Simulation summary

- monoclinic Sn2GeSi3N8 in C2: HSE06@PBE calculated energy band gap 3.02 eV
- MgZnO2 in Cm, Cm order with 56% unlike pairs: PBE+D3(BJ) calculated energy band gap 2.00 eV [experiment: MgZnO2 (alloy, P63mc): band gap = 4.5 eV (film)]
- beta-LiAsSe2: PBE calculated energy band gap 0.49 eV [experiment: band gap = 1.11 eV (powder)]
- Ga2AlN3 in P3m1, P3m1 order with 33% unlike pairs: r2SCANh calculated energy band gap 3.66 eV [experiment: Ga2AlN3 (alloy, P63mc): band gap = 4.09 eV (film, photoluminescence peak)]
- germanium-I: r2SCAN calculated energy band gap 0.37 eV
- tetragonal Cs2PbSnBr6 in P4/mmm: PBE+D3(BJ) calculated energy band gap 1.06 eV
- antifluorite sodium monosulfide, -1.6% biaxial strain parallel to (001): GW (G₀W₀@PBE) calculated energy band gap 4.24 eV
- orthorhombic TaNbAsP in Imm2, -3.6% biaxial strain parallel to (010): PW91 calculated energy band gap 0.00 eV
- cubic perovskite CsCdF3 in Pm-3m, +1.2% shear strain between [001] and [110]: HSE06@PBE calculated energy band gap 5.22 eV
- TaNb3CN3 in Pmm2, +0.5% uniaxial strain along [001]: rVV10 calculated energy band gap 0.00 eV
- hexagonal CaCdGeP2 in P63mc, under uniaxial strain of +1% in the [11-20] direction: HSE06 calculated energy band gap 0.38 eV
- SnMgGe2N4 in Cm, +2.4% biaxial strain in the (001) plane, other dimensions held: PBEsol calculated energy band gap 1.02 eV
- tetragonal Cu5FBr4 in I4/mmm, pressure: 3 GPa: GFN1-xTB (tight binding) calculated energy band gap 0.58 eV
- trigonal ordered Si0.5Ge0.5 in P3m1: PBE0 calculated energy band gap 1.52 eV [experiment: Si0.5Ge0.5 (alloy, amorphous): optical gap = 1.43 eV (film, hydrogenated a-Si,Ge:H, about 50 at.% Ge, magnetron sputtered, Tauc plot)]
- tetragonal CaPbZr2O6 in P4mm: PBEsol calculated energy band gap 2.86 eV
- GaAl4As5 in Imm2: HSE06@PBE calculated energy band gap 2.04 eV